compound & space group & case & method & remark & calculated smallest direct gap [eV] & experiment \\
\hline
Rb$_2$Cu$_2$HfS$_4$ & C222, No. 21 & +3% [001] uniaxial strain & LDA+U & - & 2.873 & - \\
CaZn$_2$N$_2$ & P$\bar{3}$m1, No. 164 & - & DFT (LDA) & - & 1.008 & band gap 1.8 eV (trigonal P-3m1, powder, 300 K, diffuse reflectance) \\
Sn$_2$Ge$_3$S$_2$Se$_3$ & R3m, No. 160 & pressure: 1 GPa & r2SCAN+rVV10 & doubtful: the gap is so narrow that the bands may be crossed or inverted & 0.306 & - \\
BaBi$_2$O$_4$ & C2/m, No. 12 & - & r2SCAN+D3(BJ) & - & 3.111 & - \\